Calculated properties

magnesium gallium selenide (MgGa2Se4) (Fd-3m, No. 227) was studied in TASK, where its calculated band gap Eg equals 1.7 eV. Experimentally, MgGa2Se4 (defect chalcopyrite-like, tetragonal, I-4) has a band gap of 2.96 eV (powder, 300 K, UV-Vis-NIR diffuse reflectance).

In4C2SSe (I-4) was studied in revTPSS, where its calculated band gap Eg equals 0.4 eV.

Within DFT-LDA, KSrHgBi intermetallic (F-43m, No. 216) is found to have a calculated band gap Eg of 0.7 eV.

Hf3N2 (hafnium nitride) (R-3m, No. 166) (keeping the Ti3N2 lattice) was studied in HSE, where its calculated band gap Eg equals 0.0 eV.